Computed values

Experiment gives BiFeO3 (R3c) a volume of 12.48 Å³/atom (diffraction). r2SCAN+D4 predicts that rhombohedral BiFeO3 (R3c) has a V/N of 12.3 A^3/atom. optB86b-vdW predicts that K2EuGeSe5 (P21/c) (remark: in its own antiferromagnetic order) has a magnetization M of 0.00 Bohr magnetons per atom. Experiment gives CrCl3 (rhombohedral low-temperature phase, R-3) a saturation moment per atom of 0.75 μB (in a saturating field, 2 K, magnetization). PBE predicts that monoclinic chromium(III) chloride has a magnetization M of 0.75 Bohr magnetons per atom. Experiment gives Pt5Se4 (P21/c) a formation enthalpy of -63.4 kcal/mol (298 K). HSE06+D3 gives luberoite (Pt5Se4) a ΔE_f of -0.40 eV/atom.